With PBEsol+SOC, we obtain for rock-salt CoO [Fm-3m] (remark: not the ground state) a net magnetic moment of 1.33 μB/atom. Calculations on Ba₃SrGe₂O₆ [P3̄m1, trigonal] with r²SCAN yield a volume of 18.6 Å³/atom. With GW (G0W0@r²SCAN), we obtain for MgHgZn₄Te₆ [P3m1, trigonal] a theoretical smallest direct gap of 1.500 eV. With PBEsol, we obtain for Co₅Ir₂ [C2/m, monoclinic] a mean distance from the Ir site to its 12 nearest neighbours of 2.525 Å. Calculations on Sn₂Pb₆Se₆TeS [Imm2, orthorhombic] with vdW-DF-cx (remark: doubtful: it includes the strain energy of another functional's geometry) yield a formation energy of -0.51 eV/atom. Calculations on Ni₂Ag₃ [I4/mmm, tetragonal] with SevenNet-l3i5 (machine-learned potential) yield a shear modulus (Hill average) of 29.32 GPa, a Young's modulus (Hill average) of 81.08 GPa, a Poisson's ratio (Hill average) of 0.382, a longitudinal speed of sound in a polycrystal of 4.001 km/s, a transverse speed of sound in a polycrystal of 1.746 km/s and an elastic Debye temperature of 236.8 K. With evGW@r²SCAN, we obtain for CsCdCl₂Br [P4/mmm, tetragonal] a theoretical smallest direct gap of 4.813 eV. Calculations on Zr₃ReAl₃Si₂ [P6̄2m, hexagonal] (+1% strain applied along the [0001] axis) with HSE06 yield a density of states within about 0.2 eV of the Fermi level of 0.438 states/eV per atom, an energy relative to the unstrained cell of 0.935 meV/atom and a uniaxial stress, positive in tension of 1.990 GPa. With HSE06@PBE, we obtain for GeSiO4 [P-421m] (+1.6% biaxial strain in the (100) plane) a theoretical smallest direct gap of 4.652 eV. With HSE06, we obtain for Y2Co5P2 [P4/mmm] a density of states within about 0.2 eV of the Fermi level of 0.307 states/eV per atom, a spin polarisation near the Fermi level of -26.93 % and a largest spin moment on one atom of 1.796 μB. With HSE12, we obtain for Rb₂AsSnH [P2₁/m, monoclinic] a theoretical band gap of 1.26 eV. Calculations on AlNbO₄ [Cmcm, orthorhombic] (cell parameters taken from AlVO₄) with GW (G0W0@r²SCAN) yield a theoretical smallest direct gap of 5.793 eV. With PET-OMat-S+D3(BJ) (machine-learned potential), we obtain for Ga₄TaNb₃O₁₆ [C2, monoclinic] (-1.2% strain applied along the [001] axis) a volume of 10.8 Å³/atom. Calculations on 1:2 ordered perovskite Ba₃NiNb₂O₉ (-0.75% strain applied along the [112̄0] axis) with BEEF-vdW yield a net magnetic moment of 0.13 μB/atom. As measured, unstrained Ba3NiNb2O9 (P-3m1) has a saturation moment per atom of 0.1467 μB (polycrystal, in a saturating field, 1.4 K, high-field DC magnetization). With MACE-MPA-0 (machine-learned potential), we obtain for Mg₄S₂SeTe [P3m1, trigonal] ((0001) biaxial strain, ε = -1%) a volume of 26.6 Å³/atom. Calculations on Mg₇S₅SeTe [R3m, rhombohedral] with PET-OMat-S (machine-learned potential) yield a bulk modulus of 48 GPa. Calculations on Hf₅RhCo₄ [P4/mmm, tetragonal] with PBEsol yield a volume of 15.3 Å³/atom. Calculations on TiNb₂AlC₂ [P6₃/mmc, hexagonal] with PBEsol yield a formation energy of -0.74 eV/atom. With GFN1-xTB (tight binding), we obtain for Ga3AlNP3 [Pmm2] a volume of 19.6 Å³/atom. With GW (G0W0@r²SCAN), we obtain for MgBeSnPbAs₄ [C2, monoclinic] (remark: doubtful) a theoretical band gap of 0.47 eV. Calculations on MnCr₂PbSe₆ [R3, rhombohedral] with PBEsol yield a net magnetic moment of 0.90 μB/atom. With PBEsol+DMFT, we obtain for CoV [Pm3̄m, cubic] (-1% strain applied along the [110] axis) a largest lasting moment of a d shell in the paramagnet of 0.727 μB, a largest instantaneous moment of a d shell of 1.953 μB and a mass enhancement of the quasiparticles of 2.015. Calculations on CaHfPb₂O₆ [F4̄3m, cubic] with WC (remark: doubtful: it includes the strain energy of another functional's geometry) yield a formation energy of -2.10 eV/atom. Calculations on BaSrPbF₆ [Imm2, orthorhombic] (-2% strain applied along the [100] axis) with PET-OMat-S (machine-learned potential) yield an energy relative to the unstrained cell of 1.604 meV/atom and a uniaxial stress, positive in tension of -1.382 GPa.